Simulation summary

Compound; Space group; Case; Method; Remark; Result; measured
Ge2BiSbTeSe4; Cm, #8; ε_biax = -3.6% in the (100) plane, all other strains zero; DFT-PBE; doubtful; energy relative to the unstrained cell 24.15 meV/atom; -
cubic CaTiO3; Pm-3m; -; DFT-r2SCAN; -; mean electron mass 0.58 electron masses; -
Zr2AgNi; P4/mmm, #123; -; DFT-PBEsol; without LO-TO splitting; top optical phonon 179 cm⁻¹; -
face-centered cubic Au; -; at 2 GPa; DFT-PBEsol; -; volume 17 Å³ per atom; Au (Fm-3m) at ambient pressure: volume 16.88 Å³/atom (293 K, diffraction)
rocksalt SrS; -; -; AM05; -; "shear modulus (Hill average) 33.56 GPa; Young's modulus (Hill average) 82.42 GPa; elastic constant C11 114.7 GPa; elastic constant C12 18.34 GPa; elastic constant C44 26.26 GPa"; -
AgAuS; Fddd, #70; ε_biax = +2.4% in the (001) plane, all other strains zero; DFT-PBEsol; -; "mean distance to the nearest neighbour 2.444 Å; shortest distance from S to its first shell of neighbours 2.322 Å; longest distance from S to its first shell of neighbours 2.322 Å"; -
Ag6Cr2O8BrCl; P4mm, #99; -1% [100] uniaxial strain; DFT (LDA); -; "energy relative to the unstrained cell 0.241 meV/atom; uniaxial stress, positive in tension -0.488 GPa"; -
Pt2Si3; P63/mmc, #194; -; DFT-PBE; -; volume 16 Å³ per atom; -
ordered Ru2Ge0.5Si0.5; P-6m2, #187; -; r2SCAN+rVV10; doubtful: it includes the strain energy of another functional's geometry; energy of formation 0.0 eV per atom; -
BaCaTi2O6; P4/mmm, #123; biaxially strained by +3% in the (001) plane; CHGNet 0.3.0+D3(BJ) (machine-learned potential); -; volume 13 Å³ per atom; -
GaP; Pa-3, #205; -; DFT-r2SCAN; -; "Poisson's ratio (Hill average) 0.203; Vickers hardness (empirical estimate) 9.450 GPa; longitudinal speed of sound in a polycrystal 6.169 km/s; transverse speed of sound in a polycrystal 3.765 km/s; elastic Debye temperature 464.4 K"; "GaP (F-43m): Poisson's ratio 0.31 (single crystal), longitudinal speed of sound 6.32 km/s (298 K), transverse speed of sound 3.75 km/s; GaP (zincblende, F-43m): Knoop hardness 964 kgf/mm², Debye temperature 450 K"
corundum-type Ti2O3; R-3c, #167; uniaxial ε_[0001] = +1.5%, ε⊥ = 0; DFT-PBE; doubtful; density of states within about 0.2 eV of the Fermi level 0.467 states/eV per atom; -
W2Mo2S7Se; P3m1, #156; biaxially strained by +2% in the (0001) plane; DFT-PBEsol; doubtful: the gap is so narrow that the bands may be inverted; mean electron mass 0.57 electron masses; -
ordered InP0.6As0.4; I-4m2, #119; -; DFT (LDA); without LO-TO splitting; top optical phonon 327 cm⁻¹; -
TaWSe4; -; atomically thin sheet; DFT-PBEsol; -; work function 5.3 eV; -
orthorhombic perovskite LaMnO3; -; biaxially strained by +1.6% in the (001) plane; DFT-r2SCAN; -; net moment 0.8 μB per atom; -
ZrS2; Fm-3m, #225; -; DFT-PBEsol; doubtful; density of states within about 0.2 eV of the Fermi level 0.216 states/eV per atom; -
high cristobalite (SiO2); -; -; DFT-PBEsol; without LO-TO splitting; top optical phonon 1190 cm⁻¹; SiO2 (rutile (stishovite), P42/mnm): highest zone-centre phonon 967 cm⁻¹ (Raman scattering)
InGaTe2; I222; +2% uniaxial strain along [100]; DFT-PBE; -; computed band gap 0.0 eV; -
L12 LaSn3; -; +0.75% [001] uniaxial strain; DFT (LDA); without LO-TO splitting; top optical phonon 150 cm⁻¹; -
Mg2WB6; P6/mmm; -; WC; -; computed band gap 0.0 eV; -
LaLuB6C6; R3m, #160; -; rev-vdW-DF2; -; density of states within about 0.4 eV of the Fermi level 0.209 states/eV per atom; -
hexagonal MoP; -; ε_biax = -2.25% in the (0001) plane, all other strains zero; DFT-PBE; -; "mean distance to the nearest neighbour 2.428 Å; shortest distance from Mo to its first shell of neighbours 2.428 Å; longest distance from Mo to its first shell of neighbours 2.428 Å"; -
PbZn2PSb; P4mm; on the lattice of PbZn2PAs; DFT-PBEsol; doubtful; density of states within about 0.2 eV of the Fermi level 0.265 states/eV per atom; -
MnCo3Ni; R3m, #160; at 2 GPa; DFT-r2SCAN; -; net moment 1.8 μB per atom; -
Ti2HfCN2; Imm2; -0.5% uniaxial strain along [100]; PET-OMAD-S (machine-learned potential); -; "energy relative to the unstrained cell 0.329 meV/atom; uniaxial stress, positive in tension -2.049 GPa"; -
Pb2BiTaO6; Amm2; -; r2SCAN+rVV10; -; hole mass (harmonic mean over directions) 0.687 m_e; -
TiBiAl2O6; P4/mmm, #123; -; DFT-PBEsol; -; computed band gap 0.0 eV; -
ReSTe; F-43m, #216; biaxially strained by +0.75% in the (001) plane; DFT-PBE; -; "energy relative to the unstrained cell 0.920 meV/atom; mean in-plane stress, positive in tension 0.904 GPa"; -
Ta2TiVC4; C2/m, #12; -; PET-OMAD-S (machine-learned potential); -; energy of formation -0.7 eV per atom; -
ordered Sc0.5Al0.5N; P4/mmm, #123; -; SCAN; without LO-TO splitting; top optical phonon 661 cm⁻¹; -
RuPtNi2Ge4; Pm, #6; -; DFT-PBE; -; density of states within about 0.2 eV of the Fermi level 0.304 states/eV per atom; -